Computed values

1. Cs3AsO4 [No. 44]: PBE0 calculated band gap 5.67 eV
2. BaS3 [No. 113], start: r²SCAN: GW (G0W0 from r2SCAN) calculated band gap 3.02 eV; vs measured: BaS3 (P-421m): band gap = 2.51 eV (nanostructure, diffuse reflectance)
3. Sc2MgS4 thiospinel: HSE06 calculated band gap 2.63 eV; vs measured: band gap = 3.0 eV (powder, 300 K, optical)
4. YNi2 [Fd-3m]: r2SCAN calculated band gap 0.00 eV
5. SnI2 [No. 62]: r2SCAN+rVV10 calculated band gap 1.89 eV; vs measured: SnI2 (C2/m): band gap = 2.4 eV
6. LaPbNaCl6 [No. 143]: HSE06 calculated band gap 5.11 eV
7. Tl2TeO3 [No. 143]: HSE06 calculated band gap 3.11 eV
8. InCl [P4/nmm]: r2SCAN+rVV10 calculated band gap 2.47 eV
9. LiLuTe2 [P3m1]: HSE06 calculated band gap 2.02 eV
10. NbCsO3 [No. 12]: HSE06 calculated band gap 4.92 eV
11. BaTa2O6 [P4/mmm]: G0W0 with spin-orbit coupling calculated band gap 3.88 eV; vs measured: BaTa2O6 (orthorhombic): band gap = 4.1 eV
12. SnInSr [No. 186]: HSE06 calculated band gap 0.00 eV